Calculated properties

Li₄Mn₃V(PO₄)₄ [#6] by r2SCAN+U (remark: the magnetic order is undecided) -> maximum on-site magnetic moment 4.24 μ_B, magnetisation μ0M 0.08 T, ferromagnetic stabilization energy relative to the lowest competing magnetic order -12 meV per magnetic atom
W₂FePd [#2] by DFT-r2SCAN (remark: the magnetic order is undecided) -> maximum on-site magnetic moment 3.40 μ_B, magnetisation μ0M 0.65 T, magnitude of the spin polarisation of the Fermi-level density of states 33 %, ferromagnetic stabilization energy relative to the lowest competing magnetic order 0.0 meV per magnetic atom
LaVAl₂ [#59] by DFT-r2SCAN -> maximum on-site magnetic moment 2.03 μ_B, magnetisation μ0M 0.00 T, magnitude of the spin polarisation of the Fermi-level density of states 0.00 %
Ni₂Pd₉CdTe₂ [#123] by DFT-r2SCAN (remark: the magnetic order is undecided) -> maximum on-site magnetic moment 1.31 μ_B, magnetisation μ0M 0.11 T, magnitude of the spin polarisation of the Fermi-level density of states 3 %
GdNbSiN4 [Cmcm] by DFT-r2SCAN (remark: the magnetic order is undecided) -> maximum on-site magnetic moment 6.93 μ_B, magnetisation μ0M 1.06 T, magnitude of the spin polarisation of the Fermi-level density of states 72 %, ferromagnetic stabilization energy relative to the lowest competing magnetic order 0.0 meV per magnetic atom
Cs₂KCr₃H₁₂ [#53] by DFT-r2SCAN (remark: the magnetic order is undecided) -> maximum on-site magnetic moment 2.15 μ_B, magnetisation μ0M 0.14 T, ferromagnetic stabilization energy relative to the lowest competing magnetic order -85 meV per magnetic atom
Mn₂WO₇ [#14] by r2SCAN+U+rVV10 -> maximum on-site magnetic moment 2.52 μ_B, magnetisation μ0M 0.00 T, ferromagnetic stabilization energy relative to the lowest competing magnetic order -15 meV per magnetic atom
CuGa₃O₆ [#13] by DFT-r2SCAN -> maximum on-site magnetic moment 0.88 μ_B, magnetisation μ0M 0.00 T, ferromagnetic stabilization energy relative to the lowest competing magnetic order -104 meV per magnetic atom
Cr₄TcMn₅H₁₀ [#83] by DFT-r2SCAN -> maximum on-site magnetic moment 2.95 μ_B, magnetisation μ0M 0.00 T, magnitude of the spin polarisation of the Fermi-level density of states 0.00 %
SrFe₆Sb [#129] by DFT-r2SCAN (remark: the magnetic order is undecided) -> maximum on-site magnetic moment 2.89 μ_B, magnetisation μ0M 0.00 T, magnitude of the spin polarisation of the Fermi-level density of states 0.00 %, ferromagnetic stabilization energy relative to the lowest competing magnetic order 0.0 meV per magnetic atom
Mn₂Rh₂S₅ [#156] by r2SCAN+rVV10 -> maximum on-site magnetic moment 4.15 μ_B, magnetisation μ0M 0.00 T, ferromagnetic stabilization energy relative to the lowest competing magnetic order -136 meV per magnetic atom
CaVO₃ [#4] by DFT-r2SCAN (remark: the magnetic order is undecided) -> maximum on-site magnetic moment 0.72 μ_B, magnetisation μ0M 0.15 T, ferromagnetic stabilization energy relative to the lowest competing magnetic order 0.2 meV per magnetic atom
MgNi₂Bi [#143] by r2SCAN+rVV10 (remark: the magnetic order is undecided) -> maximum on-site magnetic moment 0.80 μ_B, magnetisation μ0M 0.12 T, magnitude of the spin polarisation of the Fermi-level density of states 26 %, ferromagnetic stabilization energy relative to the lowest competing magnetic order 0.0 meV per magnetic atom
Fe₃CoB₃ [#63] by DFT-r2SCAN (remark: the magnetic order is undecided) -> maximum on-site magnetic moment 2.41 μ_B, magnetisation μ0M 1.62 T, magnitude of the spin polarisation of the Fermi-level density of states 47 %, ferromagnetic stabilization energy relative to the lowest competing magnetic order 5 meV per magnetic atom
MnTiO₃-II by r2SCAN+U -> maximum on-site magnetic moment 4.17 μ_B, magnetisation μ0M 0.00 T, ferromagnetic stabilization energy relative to the lowest competing magnetic order -21 meV per magnetic atom; vs lab value: ordered moment = 3.9 μB (for Mn, 2 K, neutron diffraction)
SnIr2O7 [Cmc21] by r2SCAN+rVV10 -> maximum on-site magnetic moment 0.62 μ_B, magnetisation μ0M 0.00 T, magnitude of the spin polarisation of the Fermi-level density of states 75 %
LaNiInRuO₆ [#13] by r2SCAN+U -> maximum on-site magnetic moment 1.67 μ_B, magnetisation μ0M 0.00 T, ferromagnetic stabilization energy relative to the lowest competing magnetic order -31 meV per magnetic atom
Cr₅Si₃ [#22] by DFT-r2SCAN -> maximum on-site magnetic moment 2.70 μ_B, magnetisation μ0M 0.00 T, magnitude of the spin polarisation of the Fermi-level density of states 0.00 %, ferromagnetic stabilization energy relative to the lowest competing magnetic order -144 meV per magnetic atom
CuZn₉O₁₀ [#1] by r2SCAN+U+rVV10 (remark: the magnetic order is undecided) -> maximum on-site magnetic moment 0.71 μ_B, magnetisation μ0M 0.05 T, ferromagnetic stabilization energy relative to the lowest competing magnetic order 0.0 meV per magnetic atom
MgMnAl₂O₆ [#148] by DFT-r2SCAN -> maximum on-site magnetic moment 2.54 μ_B, magnetisation μ0M 0.00 T, ferromagnetic stabilization energy relative to the lowest competing magnetic order -3 meV per magnetic atom
δ-TiH2 [Fm-3m] by DFT-r2SCAN (remark: the magnetic order is undecided) -> maximum on-site magnetic moment 0.14 μ_B, magnetisation μ0M 0.12 T, magnitude of the spin polarisation of the Fermi-level density of states 11 %, ferromagnetic stabilization energy relative to the lowest competing magnetic order 2 meV per magnetic atom
AlRuO₃ [#14] by DFT-r2SCAN -> maximum on-site magnetic moment 0.87 μ_B, magnetisation μ0M 0.00 T, magnitude of the spin polarisation of the Fermi-level density of states 0.00 %
Mn₄CoGa [#131] by DFT-r2SCAN -> maximum on-site magnetic moment 3.57 μ_B, magnetisation μ0M 0.00 T, magnitude of the spin polarisation of the Fermi-level density of states 0.00 %, ferromagnetic stabilization energy relative to the lowest competing magnetic order -180 meV per magnetic atom
Fe₆CSb₂ [#164] by DFT-r2SCAN -> maximum on-site magnetic moment 2.41 μ_B, magnetisation μ0M 0.00 T, magnitude of the spin polarisation of the Fermi-level density of states 0.00 %, ferromagnetic stabilization energy relative to the lowest competing magnetic order -20 meV per magnetic atom
Cr₆Ga₃CN₂ [#193] by DFT-r2SCAN -> maximum on-site magnetic moment 2.34 μ_B, magnetisation μ0M 0.00 T, magnitude of the spin polarisation of the Fermi-level density of states 0.00 %, ferromagnetic stabilization energy relative to the lowest competing magnetic order -149.3 meV per magnetic atom
YBiIrSe5 [Pm] by r2SCAN+rVV10 (remark: the magnetic order is undecided) -> maximum on-site magnetic moment 0.07 μ_B, magnetisation μ0M 0.00 T, magnitude of the spin polarisation of the Fermi-level density of states 7 %, ferromagnetic stabilization energy relative to the lowest competing magnetic order 1 meV per magnetic atom
Au₂VSb [#12] by r2SCAN+rVV10 -> maximum on-site magnetic moment 2.20 μ_B, magnetisation μ0M 0.00 T, magnitude of the spin polarisation of the Fermi-level density of states 3 %, ferromagnetic stabilization energy relative to the lowest competing magnetic order -209 meV per magnetic atom
SrMn₃HfN₅ [#160] by DFT-r2SCAN (remark: the magnetic order is undecided) -> maximum on-site magnetic moment 3.12 μ_B, magnetisation μ0M 0.00 T, magnitude of the spin polarisation of the Fermi-level density of states 0.00 %
MgTi₂Au [#47] by DFT-r2SCAN -> maximum on-site magnetic moment 0.50 μ_B, magnetisation μ0M 0.00 T, magnitude of the spin polarisation of the Fermi-level density of states 0.00 %, ferromagnetic stabilization energy relative to the lowest competing magnetic order -6 meV per magnetic atom
Ni₂MnO₆ [#162] by r2SCAN+U+rVV10 -> maximum on-site magnetic moment 2.63 μ_B, magnetisation μ0M 0.39 T, ferromagnetic stabilization energy relative to the lowest competing magnetic order 1 meV per magnetic atom
Cu₅O₄ [#12] by r2SCAN+U -> maximum on-site magnetic moment 0.63 μ_B, magnetisation μ0M 0.00 T, ferromagnetic stabilization energy relative to the lowest competing magnetic order -24 meV per magnetic atom
CoPd₂ZrO₆ [#2] by r2SCAN+U -> maximum on-site magnetic moment 2.60 μ_B, ferromagnetic stabilization energy relative to the lowest competing magnetic order -6 meV per magnetic atom